DFT results

| compound | space group | system | theory | remark | result | lab value |
|---|---|---|---|---|---|---|
| C14 W2Co3Si(10-13) | - | no spin | DFT-PBEsol | - | surface energy per unit area 3.3 J/m2 | - |
| NaNi3O6 | C2/m | - | r2SCAN+U+rVV10 | - | calculated density 4.36 g/cc; formation energy with respect to competing phases 31 meV atom⁻¹ | - |
| KPtGa6 | P4/mmm | - | r2SCAN+rVV10 | - | magnetic moment per atom 0.0 Bohr magnetons per atom | - |
| Ca2Th3Ge3 | P63/mcm | (10-12) surface | DFT-PBEsol | - | surface energy per unit area 1.0 J/m2 | - |
| ordered Ga0.2Al0.8As | Cmc2_1 | S_As center | a hydrogen-like model (on r2SCAN+rVV10's band mass) | a hydrogen-like estimate | EC − ED for S (HSE06) 0.05 eV; HSE06 trap depth of the deepest defect level, relative to the nearest band edge 0.05 eV | - |
| SrSiO2(OH)2 | Cc | - | a search for surface states (r2SCAN) | - | computed part of the energy gap Eg taken up by surface states 0.73 eV; computed intrusion of filled surface bands into the bulk gap 0.02 eV; computed intrusion of empty surface bands into the bulk gap 0.71 eV | - |
| Bi4Nb10TcTeO36 | P1 | - | DFT-HSE06 | - | computed bandgap 2.7 eV | - |
| Sn5O6 | Cc | (100) surface | DFT-r2SCAN | - | surface energy per unit area 0.0 J/m2 | - |
| Zr2NiP2(10-14) | P6_3/mmc | no spin | DFT-r2SCAN | - | surface energy per unit area 1.8 J/m2 | - |
| NiZrTe2(010) | Pmna | slab: large | RPBE | - | energy of hydrogen adsorption with the revised Perdew–Burke–Ernzerhof (RPBE) functional 0.40 eV; energy of adsorption of CO (GGA-RPBE) -0.01 eV; difference in adsorption energy (H minus CO) calculated with the RPBE functional 0.42 eV | - |
| Zr2TiC2(10-12) | P-3m1 | - | r2SCAN+rVV10 | - | surface energy per unit area 2.0 J/m2 | - |
| Rh5Bi8 | C2/m | (110) surface | r2SCAN+rVV10 | - | surface energy per unit area 0.7 J/m2 | - |
| LiAlP2Se6(0001) | P-31c | - | DFT-r2SCAN | - | surface energy per unit area 0.0 J/m2 | - |
| Rb3VSe4 | Pnma | - | DFT-HSE06 | - | computed direct gap Eg^dir 2.21 eV; computed band gap in the presence of spin-orbit coupling 2.19 eV | - |
| TlVO3 | P2_1/c | - | DFT-r2SCAN | - | computed direct gap Eg^dir 3.14 eV | - |
| ZrTaN | P4/nmm | - | DFT-r2SCAN | - | formation enthalpy -1.3 eV atom⁻¹ | - |
| CoCr3N4 | P4/mmm | - | DFT-r2SCAN | - | formation enthalpy -0.5 eV atom⁻¹ | - |
| ScSn(010) | Cmcm | - | DFT-r2SCAN | - | ΔE_ads of undissociated H2 at the r²SCAN level -0.25 eV | - |
| Sc11Ge10 | I4/mmm | - | DFT-r2SCAN | - | calculated density 5.02 g/cc; formation energy with respect to competing phases 17 meV atom⁻¹; cohesive energy (E_coh) 4.85 eV atom⁻¹; DOS at EF 0.51 per eV per atom | - |
| Zr4O5N2(001) | C2/m | - | DFT-PBEsol | - | surface energy per unit area 0.6 J/m2 | - |
| Ta2CSe(0001) | P3m1 | - | DFT-r2SCAN | - | surface energy per unit area 0.0 J/m2 | - |
| CaRhPdSi | Cmcm | He_i center | DFT-r2SCAN | - | interstitial helium binding energy -1.51 eV; change in cell volume induced by one extra helium atom 5.2 Å^3; change in total magnetization of the cell upon insertion of one He atom 0.00 μB | - |
| Na3Zr6N8(0001) | P-3m1 | - | DFT-r2SCAN | - | E_vac − EF 3.5 eV | - |
| Zn3AsTe2 | Imm2 | - | r2SCAN+rVV10 | - | magnetic moment per atom 0.0 Bohr magnetons per atom | - |
| Sc4TaC4Br | R-3m | - | DFT-r2SCAN | - | area fraction of the dominant facet family in the Wulff shape 59 %; degree of elongation of the equilibrium particle shape 1; sphericity of the Wulff shape 0.66; formation energy of a 5 nm nanoparticle -0.821 eV atom⁻¹ | - |
| ordered Ga0.5Al0.5Sb(01-15) | R3m | - | r2SCAN+rVV10 | may be polar | surface energy per unit area 0.9 J/m2 | - |
| Ta3PtGa2C | Fd-3m | - | DFT-r2SCAN | - | bulk elastic modulus 232 GPa | - |
| ZnBe3Te4 | P3m1 | - | r2SCAN+rVV10 | - | formation enthalpy -0.5 eV atom⁻¹ | - |
| Zr2TaSi2 | Immm | - | DFT-r2SCAN | - | magnetic moment per atom 0.0 Bohr magnetons per atom | - |
| alpha-LiFeO2-type LiInO2 | - | - | DFT-PBEsol | - | computed direct gap Eg^dir 2.57 eV; computed band gap in the presence of spin-orbit coupling 1.93 eV | optical gap 4.0 eV (from a Tauc plot, at an unstated temperature, by diffuse reflectance, on a powder) |
| Y5IrTe4 | C2/m | - | DFT-r2SCAN | - | average volume per atom 29 Å³/atom | - |
| NaSn2(PO4)3 | R-3 | - | DFT-r2SCAN | - | modulus of rigidity 47 GPa; E 112 GPa | - |